We ran GW (G0W0 from PBEsol) on rutile SnO2 in P42/mnm and found that its calculated band gap is 2.69 eV. When it is measured, the band gap is 3.6 eV (300 K, optical).

When hexagonal SrHOI in P63mc, No. 186 is calculated with HSE06, the calculated band gap is 4.58 eV.

We ran HSE06 on the (110) orthorhombic Pt3Ag7 surface in Pmm2, No. 25 (thickness t = 9.2 Å) and found that its calculated band gap is 0.00 eV.

When MgZn5O6 in C2/m is calculated with HSE06, the calculated band gap is 3.11 eV.

We ran rMS-RPBEl on the (110) surface of ZrFeRhGa in F-43m (8.6 Å film) and found that its calculated band gap is 0.00 eV.

We ran HSE12 on cubic Co4AgSe8 in F-43m, No. 216 and found that its calculated band gap is 0.00 eV.

We ran PBEsol on the (0001) rhombohedral Pd3Se2 surface in R32, No. 155 (thickness t = 13.0 Å) and found that its calculated band gap is 0.00 eV.

We ran HSE06 on a thin film exposing the (110) face of Zr2TaFe (≈9 Å thick, Fe → Ru substitution at the outermost Fe sites) and found that its calculated band gap is 0.00 eV.